Computed values

hybrid DFT (HSE06) gives substitutional S on the O site (5-fold site) in orthorhombic PdCaO3 (space group Cmcm, No. 63) (on 1 of 30 sublattice sites) an a-axis length of 3.099 Å, a cell length b of 9.961 Å, a length of lattice vector c of 7.366 Å, a ⟨d_NN⟩ (dopant site, 2-fold coordination) of 2.211 Å and an atomic volume change ΔΩ/Ω_0 of 2.360 %. DFT (r2SCAN) gives substitutional Pb on the Au site in monoclinic CoAuS2 (space group P2/c, No. 13) (on 1 of 8 sublattice sites) a substitution energy E_sub of 0.18 eV. MACE-MPA-0 (machine-learned potential) predicts that tetragonal SnFe2U2(100) surface (space group P4/mbm, No. 127) (slab thickness = 10.8 Å) has an E_surf of 1.36 J m⁻². optB88-vdW predicts that a (001)-cut slab of La5Mg6Sr (~8 Å slab cut parallel to the {110} planes of the cubic parent structure) (remark: doubtful) has a density of states N(E) averaged over approximately E_F ± 0.2 eV of 1.292 states/eV per atom. HSE12 predicts that monoclinic ordered FrBr0.4I0.6(110) surface (space group C2/m, No. 12) (slab thickness = 10.1 Å) has a theoretical smallest valence-to-conduction band gap at the same k-point of 4.546 eV. TM predicts that Ir substituting for Rh (next to 1 Au and 6 La) in La6Rh2CoAu (space group R3) (1 in 8) has a density of states N(E) averaged over approximately E_F ± 0.4 eV of 0.876 states/eV per atom. MS0 predicts that monoclinic Hg3Pb3SeTe4S (space group Cm, No. 8) (remark: doubtful: it includes the strain energy of another functional's geometry) has a mixing enthalpy with respect to Cm Pb3Hg3SeTe5 and Cm Pb3Hg3SeS5 of 20.74 meV atom⁻¹. hybrid DFT (HSE06) gives monoclinic PtTe5(100) surface (space group P2/m, No. 10) (slab thickness = 20.4 Å) a theoretical band gap of 0.00 eV. Experimentally, TiCu3LiTe4 (P-43m) has a band gap of 1.34 eV (powder, diffuse reflectance). DFT (LDA) predicts that cubic TiCu3LiTe4 (space group P-43m, No. 215) has a theoretical maximum gap around the Fermi energy of 0.972 eV and a theoretical ε(lowest unoccupied) − ε(highest occupied) of 0.972 eV. DFT (r2SCAN) gives substitutional Pb on the Hg site in stannite-type HgCu2GeS4 (on 1 of 4 sublattice sites) an a-axis length of 5.603 Å, a length of lattice vector c of 10.34 Å, a ⟨d_NN⟩ (dopant site, 4-fold coordination) of 2.773 Å and an atomic volume change ΔΩ/Ω_0 of 2.004 %. DFT-PBEsol predicts that rhombohedral Ga4InAsSb4(11-20) surface (space group R3m, No. 160) (slab thickness = 8.6 Å) has an IP of 4.65 eV. r²SCAN+D3(BJ) predicts that substitutional Pb on the Ge site in tetragonal GeS2 (space group P42/nmc, No. 137) (on 1 of 18 sublattice sites) has an a-axis length of 3.497 Å, a length of lattice vector c of 11.03 Å, a ⟨d_NN⟩ (dopant site, 4-fold coordination) of 2.490 Å and an atomic volume change ΔΩ/Ω_0 of 1.393 %.